DFT results

D019 Fe3Sn (P63/mmc) by r²SCAN+rVV10 → electronic density of states near the Fermi level (within about 0.2 eV) 0.538 states/eV per atom, spin polarization near the Fermi level -31.43 %, largest on-site spin moment 2.775 Bohr magnetons [experimental value: ordered moment = 2.27 μB (single crystal, for Fe, 2 K, SQUID saturation magnetisation per Fe)]
Y2Ir2Cu (Immm), with the lattice vectors of Y2Ir2Ag by HSE06 → electronic density of states near the Fermi level (within about 0.2 eV) 0.402 states/eV per atom
TaTiCN (P-6m2) by r2SCAN → electronic density of states near the Fermi level (within about 0.2 eV) 0.490 states/eV per atom, spin polarization near the Fermi level -1.33 %, largest on-site spin moment 0.563 Bohr magnetons
Zr2Ag3 (P4/nmm), (100) in-plane biaxial strain of +2%, no out-of-plane cell relaxation by LDA → electronic density of states near the Fermi level (within about 0.2 eV) 0.640 states/eV per atom
Zr2MoAu (Fm-3m) by PBEsol → electronic density of states near the Fermi level (within about 0.2 eV) 0.778 states/eV per atom, average band velocity magnitude at EF 4.258 10⁵ m/s
TiAg2Sb (P4/mmm), with the lattice vectors of TiCu2Sb by LDA → electronic density of states near the Fermi level (within about 0.2 eV) 0.458 states/eV per atom, average band velocity magnitude at EF 4.445 10⁵ m/s
Pd4InGaAl4 (C2/m), at 3 GPa by HSE06 → electronic density of states near the Fermi level (within about 0.2 eV) 0.212 states/eV per atom
IrRh (P-6m2) by HSE06 → electronic density of states near the Fermi level (within about 0.2 eV) 1.109 states/eV per atom, average band velocity magnitude at EF 5.376 10⁵ m/s